First-principles data

* ordered Sn0.5Ge0.5O2 (Cmmm, orthorhombic), +1.5% uniaxial strain along [100]: DFT (LDA) (remark: without LO-TO splitting) highest Γ-point phonon frequency 780 cm^-1
* MgSiN2 (R3m, rhombohedral): GW (G0W0 from PBE) calculated energy gap 3.00 eV; vs measured: MgSiN2 (Pna21): band gap = 5.6 eV (X-ray emission and absorption)
* InBi2SbTe6, two-dimensional structure: DFT-PBE (remark: doubtful) VBM depth below vacuum 5.25 eV
* Si4GeC3 (P-43m, cubic), -1% uniaxial strain along [111]: MACE-MPA-0 (machine-learned potential) strain energy per atom 1.019 meV/atom, applied uniaxial stress (σ > 0 for tension) -2.543 GPa
* orthorhombic GeS (Pnma), +1% uniaxial strain along [001]: HSE06@PBE calculated energy gap 1.68 eV; vs measured: unstrained GeS (Pnma): band gap = 1.8 eV (300 K)
* In2Ga2Se3Te (Cm): PET-OMAD-S+D3(BJ) (machine-learned potential) compression modulus 36 GPa
* ordered AlSe0.25S0.75 (P3m1, trigonal), on the lattice of Ga4SeS3: PBE0@PBE calculated min. direct gap 3.734 eV
* RuCo3SiGe (Pm, monoclinic): DFT-PBE D(E) averaged from about 0.4 eV below to about 0.4 eV above EF 1.033 states/eV per atom, degree of spin polarisation around EF -8.78 %, maximum spin magnetic moment on a single atom 0.634 Bohr magnetons
* AuNaF4 (I4/mcm, tetragonal), -1% biaxial strain in the (110) plane: DFT-PBE mean atomic volume 14.8 Å^3/atom; vs measured: unstrained AuNaF4 (I4/mcm): volume = 13.90 Å³/atom (diffraction)
* MnLi3Na3O4 (P63mc, hexagonal): PBE+U net magnetization 0.46 μB/atom
* ordered PbSe0.5Te0.5 (P4mm, tetragonal), +0.5% uniaxial strain along [001]: DFT (LDA) mean atomic volume 30.1 Å^3/atom
* TiZr2HfO8 (I-42m, tetragonal): DFT-r2SCAN mean atomic volume 11.0 Å^3/atom
* rock-salt TiN (Fm-3m): DFT-r2SCAN DOS(EF) 0.414 states/eV per atom, Fermi velocity averaged over the Fermi surface 7.285 10⁵ m/s, Voigt–Reuss–Hill shear modulus 204.4 GPa, VRH-averaged elastic modulus E 499.0 GPa, C11 622.8 GPa, C12 134.7 GPa; vs measured: shear modulus = 192 GPa (cubic), Young's modulus = 340 GPa, C11 = 625 GPa (cubic), C12 = 171 GPa (cubic)
* ordered Ge0.75Si0.25 (P3m1, trigonal), +1.2% uniaxial strain along [1-100]: GFN1-xTB (tight binding) strain energy per atom 1.108 meV/atom, applied uniaxial stress (σ > 0 for tension) 1.225 GPa
* AlB3N4 (P-4m2, tetragonal), +3% biaxial strain in the (110) plane: DFT-r2SCAN mean atomic volume 7.2 Å^3/atom
* Mo3WNb3 (R3m, rhombohedral): PET-OMAD-S (machine-learned potential) C44 22.54 GPa, Poisson's ratio (Voigt–Reuss–Hill average) 0.425, longitudinal wave speed cL in a polycrystal 4.859 km s⁻¹, polycrystalline transverse sound velocity 1.750 km s⁻¹, Debye temperature from elastic wave velocities 231.4 K
* ScGe2SbSe5 (P3m1, trigonal): vdW-DF mean atomic volume 27.0 Å^3/atom
* Al2Zn2CdO6 (R3m, rhombohedral): SevenNet-0 (machine-learned potential) Voigt–Reuss–Hill shear modulus 38.48 GPa, VRH-averaged elastic modulus E 106.3 GPa, C11 191.1 GPa, C12 128.7 GPa, C13 107.7 GPa, C33 283.5 GPa
* TaSi2C3 (P3m1, trigonal), +1% biaxial strain in the (11-20) plane, other dimensions held: DFT-PBE calculated energy gap 0.00 eV
* CdKCsSe2 (P-4m2, tetragonal): DFT-r2SCAN mean atomic volume 35.6 Å^3/atom
* face-centered cubic Ti: DFT-r2SCAN mean atomic volume 17.4 Å^3/atom; vs measured: Ti (P63/mmc): volume = 17.66 Å³/atom (diffraction)
* Ga3InSc2N6 (Pm, monoclinic), -1% biaxial strain in the (001) plane: PET-OMAD-S (machine-learned potential) mean atomic volume 10.4 Å^3/atom
* Ti2PbBaO6 (Pmm2, orthorhombic), on the lattice of BaPbZr2O6: DFT-r2SCAN (remark: doubtful) conduction-band effective mass 0.98 m₀
* GeSi2 (Cm), +1.6% uniaxial strain along [010], other dimensions held: DFT-PBE mh* (harmonic average over directions) 0.246 m₀, strain energy per atom 2.493 meV/atom, applied uniaxial stress (σ > 0 for tension) 2.135 GPa